Computed values

* Zn2SiO5 [Imm2]: r2SCAN+rVV10 magnetic moment 0.00 μ_B/atom
* eta-TiNi3 [P6_3/mmc]: r2SCAN density 8.18 g cm⁻³, ΔE vs. competing phases -98 meV/atom, energy of cohesion 5.11 eV atom⁻¹, D(EF) 0.17 per eV per atom
* Ba24RhSn7O40 [I-4]: r2SCAN highest magnetic moment on any atom 1.35 Bohr magnetons, saturation magnetisation μ_0M_s 0.03 T
* TaMn2 [P6_3/mmc], non-spin-polarized: r2SCAN ΔHf 0.07 eV atom⁻¹; vs experiment: TaMn2 (P63/mmc): formation enthalpy -43 kJ/mol (give or take 0.026, by direct synthesis calorimetry)
* Ag8V7TcF48 [P-1]: r2SCAN (remark: the magnetic order is undecided) magnetic moment 0.03 μ_B/atom
* Zr2PSe2 [P63mc]: r2SCAN+D4 density 5.40 g cm⁻³, ΔE vs. competing phases 10 meV/atom, D(EF) 0.31 per eV per atom
* Th3P4-type La3Se4 (321) surface: r2SCAN surface formation energy 0.65 J m⁻²
* Ni2PtSn4 [R-3m]: r2SCAN+rVV10 shear modulus μ 54 GPa, elastic modulus 141 GPa
* Cu3Pb [Pmmn]: r2SCAN shear modulus μ 28 GPa, elastic modulus 74 GPa
* NiIn2O4 (110) surface [Imma]: r2SCAN surface formation energy 1.32 J m⁻²
* Hf7SiO16 [P1]: HSE06 calculated E_gap with SO coupling 6.09 eV
* Ba2La2Se5 [Pnma], neutral La vacancy: r2SCAN M_tot(with vacancy) − M_tot(pristine) 1 Bohr magnetons
* tetragonal BaTiO3: r2SCAN magnetic moment 0.00 μ_B/atom
* Ag2CdZn3Ga2S8 [P1]: r2SCAN calculated direct gap Eg^dir 1.99 eV
* Ga2Al2C3 [R-3m]: the study of doping limits (r2SCAN, against HSE06's band edges) n-type doping limit (E_CBM − EF) 0.06 eV, Fermi-level limit for hole doping, measured upward from the top of the valence band -0.09 eV
* Sc3SiTe2 [C2/m], neutral tellurium vacancy, at the Te-rich extreme: r2SCAN E_f 3.72 eV